First-principles data

Compound  Space group  System  measured  Functional  Volume per atom [A^3/atom]
t-Te  -  -  volume 34.00 Å³/atom (diffraction)  PBE+D3(BJ)  32.0
Cd3ZnTe4  No. 8  biaxially strained by +3% in the (001) plane  -  LDA  32.8
AlIn3As4  No. 215  -  -  WC  26.6
VNbO4  No. 119  ferromagnetic  -  MS2  12.2
Pt3IrGe2Si2  Pm  +1.5% biaxial strain in the (010) plane  -  PET-MAD-S 1.6 (machine-learned potential)  15.7
Ca7CoPt2O12  C2  -  -  PBE+U  12.8
Mn2PAs  No. 31  -  -  MACE-MPA-0 (machine-learned potential)  12.9
Ta2MoLi  No. 225  -  -  PBE  16.4
RhIrO4  Pmn21  -  -  PBEsol  10.4
Ru2CoNiSi8  No. 166  -  -  PBE  14.1
spinel CdCr2S4  -  biaxially strained by +1% in the (001) plane  unstrained CdCr2S4 (Fd-3m): volume 19.05 Å³/atom (diffraction)  PET-OMat-S (machine-learned potential)  19.7
InSb  No. 63  -  InSb (F-43m): volume 33.98 Å³/atom (diffraction)  r2SCAN  28.8